Calculated properties

Crystal & Symmetry & System & Method & Remark & Result & measured \\
\hline
GaAu$_2$Mn & No. 47 & neutral gold vacancy (site 2 of 2), 32-atom supercell, referenced to the pure elements & r2SCAN+rVV10 & doubtful: it includes the strain energy of another functional's geometry & formation energy 0.39 eV & - \\
Hg$_2$U & No. 191 & (10$\bar{1}$1) surface, t$_{film}$ = 9.8 Å & PBEsol+SOC & - & net magnetic moment 0.43 μB per atom & - \\
SnAu$_3$In & No. 59 & (100) surface, t$_{film}$ = 11.1 Å & PBEsol+D3(BJ) & - & work function 4.25 eV & - \\
AlGa$_2$Zr & No. 119 & - & GGA-PBEsol & - & formation energy -0.55 eV per atom & - \\
TaZrSe$_2$Te$_2$ & No. 164 & substitutional niobium impurity at the tantalum site, 8.33% Nb doping & optB88-vdW & doubtful: the cells may differ in a second way, such as a distortion that only some of them made, so their differences needn't come from the stated change & density of states within about 0.4 eV of the Fermi level 0.393 states/eV per atom & - \\
InS & R-3m & sheet, 2 layers & r2SCAN+D3(BJ) & - & calculated band gap 1.75 eV & bulk InS (orthorhombic, Pnnm): band gap 2.11 eV (single crystal, 10 K, optical absorption) \\
ZnCu$_2$Mg$_4$ & No. 166 & - & r2SCAN+D3(BJ)-ATM & - & formation energy -0.02 eV per atom & - \\
T′-La2CuO4 & I4/mmm & Au substituting for Cu, 1 in 5 & r²SCAN & - & lattice constant a 4.023 Å; lattice constant c 12.59 Å; mean distance from the doped site to its 4 nearest neighbours 2.093 Å; change in volume per atom 1.305 % & - \\
CrPtNi3 & C2/m & (100) surface, 12.7 Å film & HSE & - & density of states within about 0.2 eV of the Fermi level 0.709 states/eV per atom & - \\
HgSb2 & P-3m1 & Bi substituting for Sb, 8.33% Bi & r2SCAN+SOC & - & density of states within about 0.4 eV of the Fermi level 0.326 states/eV per atom & - \\
PdRuAs & No. 216 & - & r²SCAN & - & density of states within about 0.2 eV of the Fermi level 0.443 states/eV per atom; mean Fermi velocity 6.528 10⁵ m/s & - \\
FeBa$_3$O$_4$ & No. 167 & substitutional aluminum impurity at the iron site, 1 in every 4 substituted & HSE & doubtful: the moment doesn't fit the electron count, so bands are partly filled on this k-mesh & calculated widest gap near the Fermi level 2.571 eV; calculated gap between filled and empty levels 0.000 eV; net spin moment of the cell 12.75 μB; largest spin moment on one atom 3.518 μB & - \\
Al$_4$YMg & No. 71 & (100) surface, t$_{film}$ = 11.2 Å & HSE & - & density of states within about 0.2 eV of the Fermi level 0.399 states/eV per atom & - \\
tetragonal sodium aluminum hydride & - & (101) surface, t$_{film}$ = 13.5 Å & r²SCAN & - & surface energy 0.24 J/m² & - \\
C15 Cr$_2$Ti & - & substitutional sodium impurity at the titanium site, 1 in every 8 substituted & PBEsol+DMFT & - & largest lasting moment of a d shell in the paramagnet 0.215 μB; largest instantaneous moment of a d shell 2.027 μB & - \\
In$_8$N$_5$P$_3$ & No. 6 & neutral hydrogen in an interstitial position, calculated in a cell of 32 atoms & MS0 & - & density of states within about 0.4 eV of the Fermi level 0.076 states/eV per atom & - \\